First-principles data

## Ag1 F6 O2 S1 Sb1 (P2₁/c)
HSE06 results
optical permittivity ε_opt: 2.26
refractive index: 1.50
birefringence: 0.074
normal-incidence reflectance below the band gap: 0.040
αe: 11.8 Å³ per formula unit

## Ba4SnTe5 (I4)
r2SCAN and r2SCAN+rVV10 results
optical permittivity ε_opt: 6.59
ε_ionic: 15.5
refractive index: 2.57
birefringence: 0.064
normal-incidence reflectance below the band gap: 0.193
αe: 64.4 Å³ per formula unit

## K2Zn4Mn2Si4O15 (Imm2)
HSE06 results
optical permittivity ε_opt: 2.71
refractive index: 1.65
birefringence: 0.015
normal-incidence reflectance below the band gap: 0.060
αe: 32.1 Å³ per formula unit

## O6 Pt1 Sr2 Ti1 (I4/m)
r2SCAN results
remark: has imaginary modes
optical permittivity ε_opt: 6.45
ε_ionic: 24.4
refractive index: 2.54
birefringence: 0.013
normal-incidence reflectance below the band gap: 0.189
αe: 18.6 Å³ per formula unit

## Ca1 F1 N1 Sr1 (R3m)
HSE06 results
optical permittivity ε_opt: 3.93
refractive index: 1.98
birefringence: 0.233
normal-incidence reflectance below the band gap: 0.108
αe: 8.06 Å³ per formula unit

## Ba6 Se1 Te5 (C2/m)
r2SCAN and r2SCAN+rVV10 results
optical permittivity ε_opt: 5.30
ε_ionic: 6.18
refractive index: 2.30
birefringence: 0.001
normal-incidence reflectance below the band gap: 0.155
αe: 70.8 Å³ per formula unit

## AuRu(PO4)2 (P-1)
HSE06 results
optical permittivity ε_opt: 4.43
refractive index: 2.10
birefringence: 0.304
normal-incidence reflectance below the band gap: 0.126
αe: 19.5 Å³ per formula unit

## C4 Mg3 O12 Sn1 (R32)
r2SCAN results
remark: has imaginary modes
optical permittivity ε_opt: 3.09
refractive index: 1.76
birefringence: 0.205
normal-incidence reflectance below the band gap: 0.076
αe: 20.5 Å³ per formula unit
wavenumber of the highest-lying longitudinal polar phonon: 1604 1/cm

## BiPtSbO6 (P-31c)
HSE06 results
optical permittivity ε_opt: 5.41
refractive index: 2.33
birefringence: 0.128
normal-incidence reflectance below the band gap: 0.159
αe: 17.1 Å³ per formula unit

## Hf1 O8 Sr1 V2 (C2/m)
r2SCAN results
optical permittivity ε_opt: 3.60
ε_ionic: 10.3
refractive index: 1.90
birefringence: 0.101
normal-incidence reflectance below the band gap: 0.096
αe: 20.4 Å³ per formula unit

## Cr1 F6 Y1 (Fm3̄m)
r2SCAN+U and HSE06 results
remark: has imaginary modes
optical permittivity ε_opt: 2.03
refractive index: 1.43
birefringence: 0.000
normal-incidence reflectance below the band gap: 0.031
αe: 8.29 Å³ per formula unit
wavenumber of the highest-lying longitudinal polar phonon: 670 1/cm

## Al2 Cu1 F2 O7 Si2 (Pnma)
r2SCAN and HSE06 results
optical permittivity ε_opt: 2.66
ε_ionic: 3.16
refractive index: 1.63
birefringence: 0.060
normal-incidence reflectance below the band gap: 0.058
αe: 12.6 Å³ per formula unit

## Na1 O4 Re1 (I4₁/a)
HSE06 results
optical permittivity ε_opt: 2.86
refractive index: 1.69
birefringence: 0.064
normal-incidence reflectance below the band gap: 0.066
αe: 7.56 Å³ per formula unit

## hedenbergite (CaFeSi₂O₆)
r2SCAN+U and HSE06 results
optical permittivity ε_opt: 3.00
ε_ionic: 6.07
refractive index: 1.73
birefringence: 0.029
normal-incidence reflectance below the band gap: 0.072
αe: 10.8 Å³ per formula unit
expt.: refractive index = 1.74 (hedenbergite, at 589 nm, mean refractive index), size of the birefringence = 0.027 (hedenbergite, at 589 nm)

## B2 Ba1 Hf1 O6 (R3̄)
HSE06 results
optical permittivity ε_opt: 3.07
refractive index: 1.75
birefringence: 0.125
normal-incidence reflectance below the band gap: 0.075
αe: 12.7 Å³ per formula unit

## Ba2Sr2Bi2O (I4/mmm)
HSE06 results
optical permittivity ε_opt: 8.26
refractive index: 2.87
birefringence: 0.211
normal-incidence reflectance below the band gap: 0.234
αe: 39.8 Å³ per formula unit

## Ce2 N2 Se1 (P3̄m1)
r2SCAN results
optical permittivity ε_opt: 11.7
ε_ionic: 21.3
refractive index: 3.42
birefringence: 0.089
normal-incidence reflectance below the band gap: 0.300
αe: 17.4 Å³ per formula unit

## Ba7 F34 Fe6 Mn1 (C2/m)
r2SCAN+U and HSE06 results
optical permittivity ε_opt: 2.37
ε_ionic: 8.82
refractive index: 1.54
birefringence: 0.009
normal-incidence reflectance below the band gap: 0.045
αe: 54.9 Å³ per formula unit

## tetragonal AgTaO₃
HSE06 results
optical permittivity ε_opt: 5.36
refractive index: 2.32
birefringence: 0.016
normal-incidence reflectance below the band gap: 0.157
αe: 8.59 Å³ per formula unit

## anti-K2NiF4-type Ca₄Sb₂O
HSE06 results
optical permittivity ε_opt: 7.41
refractive index: 2.72
birefringence: 0.084
normal-incidence reflectance below the band gap: 0.214
αe: 28.7 Å³ per formula unit

## orthorhombic Ca₃AsN
HSE06 results
optical permittivity ε_opt: 7.06
refractive index: 2.66
birefringence: 0.008
normal-incidence reflectance below the band gap: 0.205
αe: 17.0 Å³ per formula unit

## Cr1 Si2 (Fddd)
r2SCAN results
optical permittivity ε_opt: 29.7
ε_ionic: 32.6
refractive index: 5.45
birefringence: 1.207
normal-incidence reflectance below the band gap: 0.476
αe: 7.50 Å³ per formula unit
expt.: Cr1 Si2 (P6222): electronic permittivity = 28.1, refractive index = 5.3 (film, optical constants measured by Bost and Mahan)

## Cs2 Ge1 Se3 (C2/m)
r2SCAN and r2SCAN+rVV10 results
optical permittivity ε_opt: 3.97
ε_ionic: 3.37
refractive index: 1.99
birefringence: 0.184
normal-incidence reflectance below the band gap: 0.110
αe: 26.3 Å³ per formula unit

## H6 Mg2 Os1 (Fm3̄m)
HSE06 results
optical permittivity ε_opt: 4.66
refractive index: 2.16
birefringence: 0.000
normal-incidence reflectance below the band gap: 0.134
αe: 9.61 Å³ per formula unit

## Hf1 N2 Sr1 (P4/nmm)
r2SCAN results
optical permittivity ε_opt: 5.98
ε_ionic: 17.2
refractive index: 2.45
birefringence: 0.037
normal-incidence reflectance below the band gap: 0.176
αe: 9.93 Å³ per formula unit

## ScNbNi2Sn2 (R3m)
HSE06 results
optical permittivity ε_opt: 19.8
refractive index: 4.45
birefringence: 0.151
normal-incidence reflectance below the band gap: 0.401
αe: 22.5 Å³ per formula unit

## Bi1 La1 O2 S1 (P2₁/m)
r2SCAN results
optical permittivity ε_opt: 5.91
ε_ionic: 22.2
refractive index: 2.43
birefringence: 0.116
normal-incidence reflectance below the band gap: 0.174
αe: 15.1 Å³ per formula unit

## Al5 Sb3 Se3 (Pmm2)
HSE06 results
optical permittivity ε_opt: 7.28
refractive index: 2.70
birefringence: 0.085
normal-incidence reflectance below the band gap: 0.211
αe: 49.7 Å³ per formula unit

## Sr(OH)Cl·4H2O (P-1)
HSE06 results
optical permittivity ε_opt: 2.37
refractive index: 1.54
birefringence: 0.028
normal-incidence reflectance below the band gap: 0.045
αe: 11.6 Å³ per formula unit

## Al1 N1 O1 Zn1 (Pca2₁)
r2SCAN results
optical permittivity ε_opt: 4.23
ε_ionic: 4.13
refractive index: 2.06
birefringence: 0.188
normal-incidence reflectance below the band gap: 0.120
αe: 5.95 Å³ per formula unit

## Al1 O8 Ru1 Sr4 (Cmmm)
r2SCAN and HSE06 results
optical permittivity ε_opt: 4.40
ε_ionic: 12.9
refractive index: 2.10
birefringence: 0.097
normal-incidence reflectance below the band gap: 0.126
αe: 23.4 Å³ per formula unit

## GaAl2P3 (Cc)
r2SCAN results
optical permittivity ε_opt: 7.97
ε_ionic: 2.15
refractive index: 2.82
birefringence: 0.002
normal-incidence reflectance below the band gap: 0.227
αe: 20.5 Å³ per formula unit